Compound, Space group, Theory, Volume per atom [Å3/atom], lab value
Ni5IrGa6, C2/m, r2SCAN, 12.3, -
RbAg2TaTe4, Ama2, r2SCAN+rVV10, 34.6, -
La5Al2Sn2, Cmce, r2SCAN, 33.0, -
Hg3VS2F6, C2/m, r2SCAN+U+rVV10, 17.1, -
Rb2HgPdBr6, I4/mmm, r2SCAN+rVV10, 32.3, -
K2CaZnAs2, Ibam, r2SCAN+rVV10, 28.0, -
Sc8Ge3PSe4, R-3m, r2SCAN, 20.6, -
RbMgCrCl6, P312, r2SCAN+U+rVV10, 27.6, -
Cs2NpO2S2, C2/m, r2SCAN+rVV10, 26.8, -
Sc4Si3, I-43d, r2SCAN, 19.6, -
Sr2Pd6Sb3, P-62m, r2SCAN, 22.0, -
AgHgCdCl5, C2/c, r2SCAN+rVV10, 27.4, -
YIrGaAl4, P4/mmm, r2SCAN, 18.0, -
gamma-calcium metaphosphate, -, r2SCAN, 13.1, "volume 13.07 Å³/atom (296 K, diffraction)"
NaTlSn2I6, R3, r2SCAN+rVV10, 41.5, -
TaCu3Po4, P-43m, r2SCAN+rVV10, 27.4, -